First-principles data

The (110) surface of half-Heusler LiZnAs [F-43m] (4.2 Å film) was studied in rev-vdW-DF2, where its conduction band minimum below the vacuum level equals 3.07 eV.

A sheet of AsP [P3m1] (1 layer) was studied in HSE06+BSE, where its binding energy E_bind of the lowest momentum-direct exciton equals 0.674 eV and its first bright exciton energy EX equals 2.149 eV.

Within PET-OMat-S (machine-learned potential), La3Au4Sn2 [C2/m] (remark: without LO-TO splitting) is found to have a highest phonon wavenumber at q = 0 (without LO–TO splitting) of 156 cm⁻¹.

Within DFT-PBEsol, Si substituting for Ga (site 2 of 8) in Ga8PAs7 [Cm] (1 in 16) (remark: doubtful) is found to have a substitutional energy of 1.16 eV.

Within r2SCAN+D3(BJ), monoclinic In3Ga5Al2P6As4 [C2] (remark: doubtful: it includes the strain energy of another functional's geometry) is found to have a heat of formation of -0.45 eV per atom.

tetragonal Sc2S (110) [P4/nmm] (film thickness 10.2 Å) was studied in DFT-PBEsol, where its workfunction equals 3.10 eV.

The (10-10) surface of HfPdNiAl [P63mc] (10.8 Å film) was studied in DFT-HSE06 (remark: doubtful: it includes the strain energy of another functional's geometry), where its γ_surf equals 2.33 J/m².

Within Hartree-Fock, monoclinic Mg4Pb4S7Se [C2/m] is found to have a computed largest gap near EF of 5.631 eV and a computed energy gap between occupied and unoccupied states of 5.631 eV.

A neutral missing Si atom (site 5 of 6) in rhombohedral GeSi5 [R3] (48-site supercell) was studied in DFT-HSE06 (remark: doubtful), where its net spin magnetization integrated over the cell equals 0.249 μB and its highest spin moment of any atom equals 0.023 μB.

A neutral N interstitial in La3Sc2Ge3 [P63/mcm] (32-atom cell) was studied in HISS, where its DOS near EF (about ±0.4 eV) equals 0.636 states/eV per atom.

Substitutional Bi on the Pu site in trigonal Rb2PuCl6 [P-3m1] (with 16.7% bismuth) was studied in PBEsol+SOC (remark: doubtful: the moment doesn't fit the electron count, so bands are partly filled on this k-mesh), where its net spin magnetization integrated over the cell equals 17.33 μB, its highest spin moment of any atom equals 3.720 μB and its magnitude of the largest atomic orbital magnetic moment equals 2.919 μB.

chalcopyrite zinc silicon phosphide was studied in DFT (LDA), where its bulk modulus B0 equals 98 GPa. When it is measured, the bulk modulus is 97.5 GPa (powder).

Neutral Si on the Sn site in hexagonal Zr5Sn3Si [P63/mcm] (36-site supercell) was studied in rMS-RPBEl, where its DOS near EF (about ±0.4 eV) equals 0.578 states/eV per atom.

Within DFT-PBEsol, rock-salt InN [Fm-3m] is found to have a DOS near EF (about ±0.4 eV) of 0.179 states/eV per atom.

A neutral missing Mg atom (next to 2 S and 2 Se) in monoclinic Mg3Pb3S4Se2 [C2] (36-site supercell) was studied in r2SCAN50, where its computed energy gap between occupied and unoccupied states equals 1.942 eV.

tetragonal Mn2Fe5Al (100) [I4/mmm] (film thickness 5.8 Å) was studied in DFT-HSE06 (remark: doubtful), where its workfunction equals 4.56 eV.